TASK gives Hg2PdK2Cl8 (C2/m, No. 12) (under biaxial strain of -1.5% in the (100) plane) a computed E_g (direct) of 2.256 eV.
HSE06@PBE gives tin monocarbide (P63mc, No. 186) (+1.6% [11-20] uniaxial strain, lateral dimensions fixed) a computed E_g (direct) of 1.450 eV.
hybrid DFT (HSE06) gives Bi4Au3La3 (I-43d, No. 220) (at 0.5 GPa) a computed E_g (direct) of 0.805 eV.
CAM-B3LYP predicts that In2Ga4SeS5 (Cm) has a computed E_g (direct) of 4.641 eV.
GLLB-SC predicts that Zn4Cd3SSe6 (Cm, No. 8) (under uniaxial strain of +1.5% in the [010] direction) has a computed E_g (direct) of 1.804 eV.
hybrid DFT (HSE06) gives CdLiLaAs2 (P3m1, No. 156) a computed E_g (direct) of 1.584 eV and a directionally averaged hole effective mass (harmonic mean) of 0.224 m_0.
hybrid DFT (HSE06) predicts that AgCdHgBSe4 (I-4) (+1% uniaxial strain along [100]) has a computed E_g (direct) of 0.922 eV, a strain energy E_s of 0.308 meV/atom and a longitudinal stress in uniaxial tension (+) or compression (−) of 0.430 GPa.
hybrid DFT (HSE06) gives Pb5Se3Te2 (C2/m, No. 12) (at 1.5 GPa) a computed E_g (direct) of 0.880 eV.
HSE12s predicts that BeNaAs (P63/mmc, No. 194) (biaxially strained by +2% in the (10-10) plane, cell otherwise fixed) has a computed E_g (direct) of 1.985 eV.
DFT (r2SCAN) predicts that Au4CdHgBr8 (Amm2) (on the lattice of Ag4CdHgBr8) has a computed E_g (direct) of 1.390 eV.
DFT (r2SCAN) gives Ge6SSe3Te2 (P3m1, No. 156) (under biaxial strain of +2% in the (0001) plane) a computed E_g (direct) of 0.740 eV.
Measurements on unstrained AgAlSe2 (I-42d) find a band gap of 2.5 eV. hybrid DFT (HSE06) predicts that chalcopyrite silver aluminum diselenide (under biaxial strain of +0.5% in the (001) plane) has a computed E_g (direct) of 2.318 eV, a strain energy E_s of 0.197 meV/atom and a ⟨σ_∥⟩ (tension positive) of 0.270 GPa.
PBE0-1/3 predicts that In5AlP6 (Pm) (+0.75% biaxial strain in the (010) plane) has a computed E_g (direct) of 2.766 eV.
GAM predicts that C26H34N4 (P-1, No. 2) (at 1 GPa) has a computed E_g (direct) of 1.730 eV.
DFT (r2SCAN) gives SnMg2SiAs4 (I-4, No. 82) (under biaxial strain of -2% in the (100) plane) a computed E_g (direct) of 1.622 eV.
DFT (LDA) predicts that SnPb4STe4 (I4/mmm, No. 139) (under uniaxial strain of -1.6% in the [001] direction) has a computed E_g (direct) of 0.196 eV.
SCAN0 predicts that YLuN2 (P-3m1) (+1.2% biaxial strain in the (0001) plane) has a computed E_g (direct) of 2.576 eV.
DD-PBE0 gives AlSr2BaO4F (I4/mcm, No. 140) (under biaxial strain of -1.6% in the (110) plane) a computed E_g (direct) of 7.452 eV.
hybrid DFT (HSE06) gives AgBaPS4 (I-4, No. 82) a computed E_g (direct) of 3.651 eV and a median energy of optical transitions of 7.487 eV.
hybrid DFT (HSE06) predicts that RhC6N6H3 (P-31m, No. 162) (under biaxial strain of +1.2% in the (0001) plane) has a computed E_g (direct) of 7.102 eV, a directionally averaged hole effective mass (harmonic mean) of 3.263 m_0, a strain energy E_s of 0.241 meV/atom and a ⟨σ_∥⟩ (tension positive) of 0.240 GPa.
DFT (r2SCAN) predicts that Cd3SeTe2 (C2, No. 5) (at the lattice parameters of Hg3SeTe2) has a computed E_g (direct) of 0.242 eV.
DFT (PBEsol) predicts that CdRb2CsF5 (Immm, No. 71) (under biaxial strain of -1.5% in the (100) plane) has a computed E_g (direct) of 4.482 eV.
B3PW91 gives C14H8Se2 (P21/c) (+2% biaxial strain in the (100) plane, other dimensions held) a computed E_g (direct) of 3.619 eV.
hybrid DFT (HSE06) predicts that SnInAlMgO6 (R3, No. 146) has a computed E_g (direct) of 4.518 eV and a directionally averaged hole effective mass (harmonic mean) of 2.221 m_0.
HSE06+D3 predicts that C10H7I2NO3S (P-1, No. 2) has a computed E_g (direct) of 3.533 eV.
hybrid DFT (HSE06) predicts that V2SnO6 (C2/c, No. 15) has a computed E_g (direct) of 0.873 eV and a median energy of optical transitions of 3.200 eV.
hybrid DFT (HSE06) predicts that CdIn2GeP4 (I-42m) (on the lattice of CdIn2GeAs4) has a computed E_g (direct) of 0.809 eV.
DSH gives C4H5N3O2 (P1, No. 1) (under uniaxial strain of +3% in the [100] direction) a computed E_g (direct) of 5.090 eV.
DFT (PBEsol) predicts that Zn6SSe2Te3 (Pm) (-1.5% biaxial strain in the (001) plane) has a computed E_g (direct) of 0.889 eV.
evGW@r2SCAN predicts that C6H4F8N2O6 (P-1, No. 2) (under biaxial strain of -0.8% in the (100) plane) has a computed E_g (direct) of 10.41 eV.
DFT (LDA) predicts that GaB4As3PSb (P1) (at 12 GPa) has a computed E_g (direct) of 1.615 eV.
hybrid DFT (HSE06) gives lanthanum yttriate (Imma, No. 74) (under biaxial strain of -1% in the (100) plane) a computed E_g (direct) of 5.393 eV, a directionally averaged hole effective mass (harmonic mean) of 1.148 m_0, a strain energy E_s of 2.939 meV/atom and a ⟨σ_∥⟩ (tension positive) of -2.889 GPa.